DFT results

Formula	Symmetry	System	Theory	Remark	Result	measured
Ta-Cr-Fe compound Ta₂CrFe	Fm3̄m	Cu(Fe) defect, 1-in-8 replacement	HSE06	-	substitution energy 0.55 eV	-
Ta₃MoSi₂ (tantalum molybdenum silicide)	Fmm2	-	rev-vdW-DF2	doubtful: it includes the strain energy of another functional's geometry	formation energy -0.46 eV atom⁻¹	-
Hf₂S₃Se	Pm	2D sheet, 2-layer slab	HSE06+D3	-	cleavage energy 0.25 J/m²	-
lithium hexafluorophosphate (LiPF₆)	Fm3̄m	-	HISS	-	computed band gap Eg 11.70 eV	-
K₂ZnO₂ (potassium zinc oxide)	Ibam	neutral Liᵢ defect, cell size N_atoms = 30	r2SCAN	-	maximum change in position of a host atom 0.659 angstrom	-
Ti-Cu-Ga compound Ti₆CuGa₂	P6̄2m	(101̄0) slab, film thickness 18.8 Å	HSEsol	doubtful: it includes the strain energy of another functional's geometry	surface energy γ 2.40 J/m²	-
anatase titania	I4₁/amd	(101) slab, film thickness 14.0 Å	HSE06	-	E_vac − E_VBM 8.47 eV	ionisation energy = 8.07 eV ((101) face, photoelectron spectroscopy)
AgH3NBr	P21/m	Pb substituting for Ag, 1 in 8	PBEsol	-	net spin magnetisation per cell 1 μB; maximum spin magnetic moment on a single atom 0.151 μB	-
tetragonal STO	-	-	EV93	-	computed max. energy gap near EF 2.097 eV; computed E_gap (HOMO-LUMO) 2.097 eV	band gap = 3.25 eV (perovskite, single crystal, 8 K, time-gated photoluminescence)
dihafnium silicide (Hf₂Si)	-	slab cut parallel to the (101̄0) plane, ~12 Å thick, outermost Hf replaced by Ti	r2SCAN	-	DOS within ~0.2 eV of EF 0.594 states/eV per atom; spin polarisation in the vicinity of the Fermi level -3.65 %; maximum spin magnetic moment on a single atom 1.165 μB	-
Ru-Co compound Ru₅Co	P3̄m1	Cu(Co) defect, 25% Cu doping	r²SCAN-L	doubtful	net spin magnetisation per cell 4.019 μB	-
Ca₂HgBr₆ (calcium mercury bromide)	C2/m	-	r²SCAN+D3(BJ)	-	electron effective mass 0.45 m₀	-
rhombohedral BiAlO₃	R3c	-	r²SCAN+rVV10	-	computed max. energy gap near EF 3.514 eV; computed E_gap (HOMO-LUMO) 3.514 eV	-
InSbSTe2	Pm	sheet, 2 layers	MS-PBEl	doubtful	CBM depth below vacuum 5.14 eV	-
Ta₃O₇F	Cmmm	(010) slab, film thickness 10.7 Å	LDA	doubtful: it includes the strain energy of another functional's geometry	surface energy γ 1.52 J/m²	-
LiCuAl₂Se₄ (lithium copper aluminum selenide)	I4̄	neutral Va(Li) defect, cell size N_atoms = 64	DD-RSH-CAM	-	computed max. energy gap near EF 2.983 eV; maximum spin magnetic moment on a single atom 0.066 μB	-
Sc₃As₂S	-	slab cut parallel to the (010) plane, ~8 Å thick, outermost Sc replaced by La	BEEF-vdW	-	WF 4.08 eV	-
Ca₂NiO₄ (calcium nickel oxide)	Fd3̄m	-	WC	-	net magnetic moment μ 0.57 μB/atom	-
ScIn₆GaN₈ (scandium indium gallium nitride)	C2/m	neutral Va(N) defect (site 3 of 4), 32-atom supercell, elemental reference states	r²SCAN+D3(BJ)-ATM	doubtful: it includes the strain energy of another functional's geometry	defect formation energy 2.55 eV	-
A15 Ta3Au	Pm-3n	-	r²SCAN+SOC	-	DOS within ~0.4 eV of EF 1.029 states/eV per atom	-
Cu₂SbTe₃	Cc	-	mBEEF	doubtful: it includes the strain energy of another functional's geometry	formation energy -0.05 eV atom⁻¹	-
MgBiO3	R-3	(11-20) surface, 8.4 Å film	HSE06	-	computed band gap Eg 2.15 eV	-
TiVAs (titanium vanadium arsenide)	P4/nmm	(100) slab, film thickness 5.3 Å	PBEsol+DMFT	-	maximum dynamically screened moment of a d shell in the paramagnetic state 0.746 μB; maximum instantaneous local moment of a d shell 2.118 μB; QP mass enhancement 1.439	-
WMo₂Si₆ (tungsten molybdenum silicide)	Fmmm	(001) slab, film thickness 20.3 Å	SevenNet-0 (machine-learned potential)	-	surface energy γ 1.17 J/m²	-